Computed values

Ni₉PbGe₂ (space group P-3m1) / HSE12 (remark: doubtful: it includes the strain energy of another functional's geometry) / ΔH_mix relative to Ni₃Ge (Pm-3m) and Ni₃Pb (Pm-3m): 35.60 meV/atom
Fe₅GaP (space group P4/mmm), neutral Ga_P, pure-element reservoirs, 28-atom supercell / LDA (remark: doubtful: it includes the strain energy of another functional's geometry) / energy of formation: 2.3 eV
Au, Mo_Au, on 1 of 27 sublattice sites / PBEsol+DMFT / largest local d moment surviving at long times in the paramagnet: 2.875 μB / maximum instantaneous local moment of a d shell: 3.235 μB
VW₈ (space group I4/mmm), (110)-oriented surface, 19.9 Å thick layer / BEEF-vdW (remark: doubtful: it includes the strain energy of another functional's geometry) / surface formation energy: 3.4 J m⁻²
ordered Si₀.₅Ge₀.₅ (space group P2₁/m) / HISS / computed Eg (direct): 1.368 eV
TaNb2C2 (space group R-3m), (11-20) surface, 9.4 Å film / PBEsol / computed VBM–CBM gap: 0.0 eV
Fe₂O₃ (space group R-3c) / LDA+U / density of states within about 0.4 eV of the Fermi energy: 0.211 states/eV per atom / DOS spin polarization near EF: -2.56 % / highest spin moment of any atom: 4.184 μB [expt.: ordered moment = 5 μB (α, corundum, for Fe, approximate, neutron diffraction)]
RhCu5Al6 (space group Cmmm), (010) surface, 18.9 Å film / r²SCAN / density of states within about 0.2 eV of the Fermi energy: 0.226 states/eV per atom
pyrite-type MgO₂, Ta_Mg, on 1 of 8 sublattice sites / LDA (remark: doubtful: it includes the strain energy of another functional's geometry) / ΔE_sub: -0.7 eV
Ti₃ZnAl (space group C2/c), Hg_Al, on 1 of 6 sublattice sites / r²SCAN / density of states within about 0.4 eV of the Fermi energy: 0.887 states/eV per atom
ScBi₂S₄Br (space group C2/m), Cl_Br, on 1 of 6 sublattice sites / HSE06 / computed widest band gap in the vicinity of the Fermi level: 2.598 eV / computed HOMO-LUMO energy gap ΔEHL: 2.598 eV
CoNi3Cu2 (space group P3m1), (11-20) surface, 6.2 Å film / HISS (remark: doubtful: it includes the strain energy of another functional's geometry) / surface formation energy: 1.3 J m⁻²
HfSiSe4 (space group I41/a) / PBEsol / density of states within about 0.4 eV of the Fermi energy: 0.175 states/eV per atom
Cd3ZnSe3Te (space group R3m), Cl substituting for Te, 1 in 4 / PET-MAD-S 1.6 (machine-learned potential) / ΔE_sub: -0.5 eV
ferroelectric LiTaO₃, Re_Li, on 1 of 8 sublattice sites / LDA / computed widest band gap in the vicinity of the Fermi level: 1.677 eV / computed HOMO-LUMO energy gap ΔEHL: 1.361 eV [expt.: undoped LiTaO3 (R3c): band gap = 4.8 eV (powder, UV-vis diffuse reflectance)]
Sb₂Te₃Se₂ (space group Cm) / rev-vdW-DF2 / ρ: 5.653 g/cm³ / b-axis lattice constant: 4.037 Å
Y₄PdZn₂Al (space group R-3m), (10-10)-oriented surface, 4.3 Å thick layer / PBEsol / work function φ: 3.2 eV
BaLaAu₄ (space group I-4m2), Cu_Au (site 1 of 2), on 1 of 20 sublattice sites / r²SCAN / density of states within about 0.4 eV of the Fermi energy: 0.503 states/eV per atom
YScN₂ (space group C2), neutral V_N (site 1 of 3), 36-atom supercell / r²SCAN / mean outward relaxation of the nearest neighbours around the defect: 0.088 Å / largest displacement magnitude among host-lattice atoms: 0.128 Å
InBr₂ (space group Pnna), (001)-oriented surface, 10.3 Å thick layer / HSE06 / ⟨dNN⟩: 2.648 Å / film thickness (nucleus to nucleus): 9.482 Å / shortest interatomic distance: 2.513 Å
Cs₄Au₂AsBi (space group Amm2), Sb_Bi, on 1 of 4 sublattice sites / SevenNet-l3i5 (machine-learned potential) / ΔE_sub: -0.4 eV
BaCaMgAu₂ (space group I-4m2) / r²SCAN / lattice constant a: 4.630 Å / c-axis length: 13.09 Å
Cr₂₃C₆ (space group Fm-3m) / HSE06 / formation energy per atom: 0.8 eV/atom [expt.: formation enthalpy = -87.2 kcal/mol (298 K)]
MgTaNi₂ (space group P4/mmm) / r²SCAN / density of states within about 0.2 eV of the Fermi energy: 0.500 states/eV per atom / mean carrier speed at the Fermi energy: 4.310 10⁵ m/s